r2SCAN+rVV10 gives Ag3CuF6 [P21/c] a net moment of 0.00 μB/atom.

r2SCAN meta-GGA predicts that Tl3Al2F9·2H2O [C2] has a density of 5.32 g/cm³, an energy above competing phases of 23 meV/atom and a cohesive energy of 4.26 eV/atom.

r2SCAN meta-GGA gives orthorhombic PtAl2MoO6 [Cmmm, No. 65] a net moment of 0.00 μB/atom.

r2SCAN+U+rVV10 predicts that MgNiO2 [P4/mmm] has a density of 5.24 g/cm³ and an energy above competing phases of -4 meV/atom.

r2SCAN meta-GGA predicts that monoclinic Zn3HfTaN5 [P21, No. 4] has a volume of 12.9 Å³/atom.

DFT (PBE) gives CuCr2O4 [Fd-3m] an energy of formation of -1.60 eV/atom. In experiments on CuCr2O4 (tetragonal, I41/amd), the formation enthalpy is -1293.3 kJ/mol, or -1.9149 eV/atom (298 K).

DFT (PBEsol) gives tetragonal La3Th4Sc4 [I4/mmm, No. 139] a net moment of 0.00 μB/atom.

DFT (PBE) gives orthorhombic LuPO4 (lutetium phosphate) [Cmcm, No. 63] a volume of 13.4 Å³/atom. In the lab, LuPO4 (I41/amd) shows a volume of 11.44 Å³/atom (298 K, diffraction).

r2SCAN meta-GGA predicts that orthorhombic Tl2Ba2O5 [Ima2, No. 46] has a density of 7.72 g/cm³, an energy above competing phases of -16 meV/atom, a cohesive energy of 4.26 eV/atom and a states at Fermi level of 0.05 per eV per atom.

r2SCAN meta-GGA predicts that CaPt [Cmcm] has a volume of 22.8 Å³/atom.

r2SCAN+rVV10 predicts that cubic LiCa3CCl3 [Pm-3m, No. 221] has a density of 2.52 g/cm³ and a cohesive energy of 3.93 eV/atom.

HSE06 hybrid DFT gives Hf2SbS5I [C2/m] a calculated least direct gap of 1.70 eV.

r2SCAN meta-GGA predicts that Sc2Zr2NS3 [R3m] has a shear modulus of 98 GPa and a Young's modulus of 240 GPa.

r2SCAN+rVV10 predicts that monoclinic RbBi2F7 [C2, No. 5] has a volume of 16.5 Å³/atom.

r2SCAN+rVV10 predicts that YHBr2 [P63/mmc] has a density of 4.69 g/cm³, an energy above competing phases of -60 meV/atom and a cohesive energy of 4.17 eV/atom.

r2SCAN meta-GGA predicts that tetragonal TlYTe2 [I4/mcm, No. 140] has a density of 6.31 g/cm³, an energy above competing phases of 226 meV/atom and a cohesive energy of 3.72 eV/atom. When TlYTe2 (α-NaFeO2 type, R-3m) is measured, the density is 6.49 g/cm³ (X-ray density).